{"compound": "cubic ordered BaTa₀.₅Nb₀.₅O₃", "space_group": "Fm3̄m, no. 225", "method": "PBEsol+DMFT", "largest lasting moment of a d shell in the paramagnet [μB]": 0.387, "largest instantaneous moment of a d shell [μB]": 1.583, "mass enhancement of the quasiparticles": 1.291}
{"compound": "orthorhombic ordered Zr₀.₂₅Ti₀.₇₅C", "space_group": "Pmmm, no. 47", "method": "HSE", "computed band gap [eV]": 0.00}
{"compound": "tetragonal ordered HgSn₀.₅Si₀.₅As₂", "space_group": "I4̄, no. 82", "method": "r²SCAN", "volume [Å³ per atom]": 26.3}
{"compound": "Be4ZrTi", "space_group": "Immm", "method": "PET-MAD-S 1.6 (machine-learned potential)", "shear modulus (Hill average) [GPa]": 75.53, "Young's modulus (Hill average) [GPa]": 181.5, "Poisson's ratio (Hill average)": 0.201, "longitudinal speed of sound in a polycrystal [km/s]": 7.259, "transverse speed of sound in a polycrystal [km/s]": 4.439, "elastic Debye temperature [K]": 626.3}
{"compound": "bct Si", "space_group": "I4/mmm, no. 139", "method": "HSE", "computed smallest direct gap [eV]": 0.978, "observed": "Si (Fd-3m): smallest direct gap 3.4 eV (298 K, at Γ)"}
{"compound": "cubic Zr₃SnO", "space_group": "Pm3̄m, no. 221", "method": "r²SCAN", "density [g/cm³]": 7.470, "mean distance to the nearest neighbour [Å]": 2.433, "lattice constant a [Å]": 4.494, "mean distance from the Sn site to its 12 nearest neighbours [Å]": 3.178}
{"compound": "tetragonal LaYCuZn", "space_group": "P4mm, no. 99", "method": "N12", "bulk modulus [GPa]": 59}
{"compound": "alpha-BiFeO₃", "system": "[0001] axis strained by -1.5%, remaining dimensions unchanged", "method": "HSE", "computed smallest direct gap [eV]": 3.480, "largest spin moment on one atom [μB]": 4.063, "observed": "unstrained BiFeO3 (rhombohedrally distorted perovskite, R3c): ordered moment 4.11 μB (single crystal, for Fe)"}
{"compound": "trigonal Hf₂TiTe₆", "space_group": "P3̄m1, no. 164", "system": "+1% (0001) biaxial strain", "method": "rVV10", "lowest optical phonon at the zone centre (negative if imaginary) [cm⁻¹]": 18.63}
{"compound": "Cu3Au-type PtCu₃", "method": "GGA-PBEsol", "lowest optical phonon at the zone centre (negative if imaginary) [cm⁻¹]": 142.4}
{"compound": "monoclinic Au₂AsPO₈", "space_group": "C2, no. 5", "system": "uniaxial strain ε = +3.6% along [010]", "method": "HSE", "computed smallest direct gap [eV]": 3.597}
{"compound": "monoclinic ordered In₀.₂Al₀.₈As₀.₄Sb₀.₆", "space_group": "Cm, no. 8", "system": "uniaxial strain ε = +2% along [010]", "method": "HSE", "computed smallest direct gap [eV]": 1.607, "energy relative to the unstrained cell [meV/atom]": 2.963, "uniaxial stress, positive in tension [GPa]": 1.709}
{"compound": "monoclinic Hf₂AlN", "space_group": "C2/m, no. 12", "method": "HISS", "volume [Å³ per atom]": 15.6}
{"compound": "trigonal FrLi₃S₂", "space_group": "P3̄m1, no. 164", "method": "PET-MAD-S 1.6 (machine-learned potential)", "remark": "without LO-TO splitting", "top optical phonon [cm⁻¹]": 622}
{"compound": "monoclinic MgAuAl₄", "space_group": "C2/m, no. 12", "method": "r²SCAN", "mean distance from the Au site to its 12 nearest neighbours [Å]": 2.875}
{"compound": "monoclinic ordered Na₀.₅Li₀.₅AuF₄", "space_group": "C2/m, no. 12", "method": "rSCAN", "remark": "doubtful: it includes the strain energy of another functional's geometry", "energy of formation [eV per atom]": -1.81}
{"compound": "rhombohedral HgInPSe", "space_group": "R3m, no. 160", "method": "r²SCAN", "lattice constant a [Å]": 4.235, "lattice constant c [Å]": 21.15, "density [g/cm³]": 6.449, "mean distance to the nearest neighbour [Å]": 2.536}
{"compound": "D022 VNi₃", "method": "r2SCAN+rVV10", "volume [Å³ per atom]": 10.8, "observed": "volume 11.14 Å³/atom (diffraction)"}
{"compound": "SrMg2Ti2O7", "space_group": "Imm2", "system": "-2% uniaxial strain along [100]", "method": "r²SCAN", "computed smallest direct gap [eV]": 3.520}
{"compound": "rhombohedral ordered In₀.₂Ga₀.₄Al₀.₄N", "space_group": "R3m, no. 160", "method": "r²SCAN", "hole mass (harmonic mean over directions) [m_e]": 0.670}
{"compound": "rhombohedral ordered BaSe₀.₅Te₀.₅", "space_group": "R3̄m, no. 166", "method": "r²SCAN", "volume [Å³ per atom]": 40.2}
{"compound": "monoclinic Pd₃WS₃Se₂", "space_group": "Cm, no. 8", "method": "r²SCAN", "mean distance from the W site to its 3 nearest neighbours [Å]": 2.383}
{"compound": "tetragonal GdTeCl", "space_group": "P4/nmm, no. 129", "method": "HSE", "mean electron mass [electron masses]": 0.36}
{"compound": "tetragonal ZnMoO₄", "space_group": "I4₁/a, no. 88", "method": "DFT-LDA", "energy of formation [eV per atom]": -1.94, "observed": "ZnMoO4 (P-1): formation enthalpy -1139.7 kJ/mol"}